Crystal & Space group & System & Functional & Remark & Cell volume per atom [Å³ per atom] & measured \\
\hline
ZrV₃ & Fm3̄m, cubic & - & OFR2 & - & 15.2 & - \\
cobalt cyanamide (CoCN₂) & P6₃/mmc, hexagonal & - & r2SCAN & - & 8.8 & - \\
Cs₂K₂OI₂ & I4/mmm, tetragonal & - & vdW-DF-C09 & - & 36.9 & - \\
GeSi₆C & R3m, rhombohedral & - & HSE12s+SOC & - & 18.0 & - \\
beta-elemental tin & I4₁/amd, tetragonal & - & HSE06 & - & 27.3 & volume 27.06 Å³/atom (298 K, diffraction) \\
ordered PbGe₀.₅Sn₀.₅ & R3̄m, rhombohedral & - & r2SCAN & - & 35.3 & - \\
Sc₄HfZrN₄ & C2/m, monoclinic & - & TM & - & 14.0 & - \\
CsRbCdZn2O4 & Cm & - & LDA & - & 15.8 & - \\
HfZrTi₂As₂ & I4mm, tetragonal & - & PBEsol & - & 17.0 & - \\
LuCuSn & P63mc & - & BEEF-vdW & - & 21.2 & - \\
InGaPSb & Pmm2 & - & r2SCAN & - & 27.2 & - \\
Ba₂HfPtO₆ & Fm3̄m, cubic & - & r2SCAN+D3(BJ)-ATM & - & 13.6 & - \\
NbPdGe & P6̄m2, hexagonal & - & SCAN & - & 15.6 & - \\
Br₂ICl & C2/m, monoclinic & +1.5% biaxial strain in the (001) plane & r2SCAN+D3(BJ) & doubtful: it relaxed to a cell whose proportions differ from the given one's by over 8% & 33.3 & - \\
HfZrPtSe₆ & P3m1, trigonal & - & r2SCAN+rVV10 & - & 24.1 & - \\
Pd₇Cu & Fm3̄m, cubic & - & LAK & - & 15.9 & - \\
β-plumbic oxide & - & -1.5% uniaxial strain along [100] & MACE-MPA-0 (machine-learned potential) & - & 14.8 & unstrained PbO2 (P42/mnm): volume 13.88 Å³/atom (diffraction) \\
KIrTe₂ & P3̄m1, trigonal & - & LDA+SOC & - & 26.8 & - \\
Ti₄Mo₃Rh & Pmmm, orthorhombic & - & PBEsol & - & 15.0 & - \\
trinickel disulphide (Ni₃S₂) & R32, rhombohedral & - & r2SCAN-L & - & 13.4 & volume 13.60 Å³/atom (diffraction) \\
Rb₂CdBr₄ & I4/mmm, tetragonal & - & PBEsol & - & 35.9 & - \\
SrPtSe₆ & P1̄, triclinic & - & r2SCAN & - & 32.0 & - \\
Zn3Al & Pm-3m & - & vdW-DF3-opt2 & - & 15.0 & - \\
KNaCdSnS₄ & I4̄, tetragonal & - & LDA & doubtful: it relaxed to a cell whose proportions differ from the given one's by over 8% & 24.7 & - \\
SiGe3O8 & P1 & - & PBEsol & - & 16.0 & - \\
VMoWS₄ & Cm, monoclinic & - & MACE-MPA-0 (machine-learned potential) & not the ground state & 16.0 & - \\
BaIrSiO₆ & P312, trigonal & +1% uniaxial strain along [11-20] & HSE03 & - & 13.8 & - \\
ZrTi₂SSe₅ & P3m1, trigonal & - & HSE06+D3(BJ) & - & 21.0 & - \\
CuNb₂S₅O & P1, triclinic & +3% uniaxial strain along [010] & PET-OMAD-S (machine-learned potential) & - & 20.6 & - \\
CaMgLuWO₆ & Cm, monoclinic & - & MS-B86bl & doubtful: the cell isn't fully relaxed & 12.5 & - \\
TaAu₂Al & P6₃/mmc, hexagonal & - & PET-OMat-S (machine-learned potential) & - & 18.0 & - \\
ordered Sr₁.₇₅Ca₀.₂₅As & C2/m, monoclinic & - & PBEsol & - & 30.9 & - \\